{"formula": "MgSnN2", "sg": "I-42d", "xc": "PET-MAD-S 1.6 (machine-learned potential)", "volume [Å³ per atom]": 14.0}
{"formula": "InAl3N3As", "sg": "Pm", "xc": "LDA", "volume [Å³ per atom]": 13.8}
{"formula": "δ′-NbN", "case": "under uniaxial strain of +0.75% in the [1-100] direction", "xc": "PBEsol", "volume [Å³ per atom]": 10.5, "experiment": "unstrained NbN (P63/mmc): volume 10.55 Å³/atom (diffraction)"}
{"formula": "W2Ti", "sg": "Cmmm", "xc": "PBEsol", "volume [Å³ per atom]": 15.5}
{"formula": "CrB", "sg": "Pnma", "xc": "r2SCAN", "volume [Å³ per atom]": 8.2, "experiment": "CrB (Cmcm): volume 8.55 Å³/atom (diffraction)"}
{"formula": "MgRuCuSi", "sg": "F-43m", "xc": "AM05", "volume [Å³ per atom]": 12.9}
{"formula": "InO", "sg": "I4/mmm", "case": "8 GPa", "xc": "r2SCAN", "volume [Å³ per atom]": 17.1}
{"formula": "PbGeSi", "sg": "C2/m", "xc": "PET-OMat-S (machine-learned potential)", "volume [Å³ per atom]": 27.9}
{"formula": "ZrNbO4F", "sg": "P2221", "xc": "r2SCAN", "volume [Å³ per atom]": 13.3}
{"formula": "InGa2Sn", "sg": "Fm-3m", "xc": "WC", "volume [Å³ per atom]": 22.2}
{"formula": "AlP", "sg": "P-6m2", "xc": "PET-OMat-S (machine-learned potential)", "volume [Å³ per atom]": 16.8}
{"formula": "ordered Sn0.6Si0.4", "sg": "Imm2", "case": "under uniaxial strain of -1% in the [010] direction", "xc": "SevenNet-l3i5 (machine-learned potential)", "volume [Å³ per atom]": 28.9}
{"formula": "BaSrCa4La2Ni2", "sg": "I4/mmm", "xc": "CHGNet 0.3.0 (machine-learned potential)", "volume [Å³ per atom]": 37.1}
{"formula": "ZrNiSb", "sg": "P63mc", "xc": "PBEsol", "volume [Å³ per atom]": 17.8}
{"formula": "ZrAuAl", "sg": "P-6m2", "xc": "r2SCAN", "volume [Å³ per atom]": 18.5}
{"formula": "InAl7N5As3", "sg": "Pm", "xc": "r2SCAN+D3(BJ)", "volume [Å³ per atom]": 14.8}
{"formula": "W2IrPt", "sg": "Cmmm", "xc": "r2SCAN", "volume [Å³ per atom]": 15.1}
{"formula": "Zr2TiAg", "sg": "P42/mmc", "xc": "PBEsol", "volume [Å³ per atom]": 19.2}
{"formula": "In2ZrF6", "sg": "P-3m1", "case": "-3.6% (0001) biaxial strain", "xc": "LDA", "volume [Å³ per atom]": 15.7}
{"formula": "HgB2C8N8", "sg": "P-3m1", "xc": "LDA", "volume [Å³ per atom]": 15.7}
{"formula": "delafossite AgInO2", "sg": "R-3m", "case": "under uniaxial strain of -1% in the [11-20] direction", "xc": "HSE06", "volume [Å³ per atom]": 14.7, "experiment": "unstrained AgInO2 (R-3m): volume 14.63 Å³/atom (diffraction)"}
{"formula": "WReS4", "sg": "P-6m2", "xc": "HSE06+D3(BJ)", "volume [Å³ per atom]": 16.6}
{"formula": "Cs2CdCl2Br2", "sg": "I4/mmm", "xc": "LDA", "volume [Å³ per atom]": 32.4}
{"formula": "VRh", "sg": "P2/m", "xc": "PBEsol", "volume [Å³ per atom]": 13.2, "experiment": "VRh (P4/mmm): volume 13.58 Å³/atom (diffraction)"}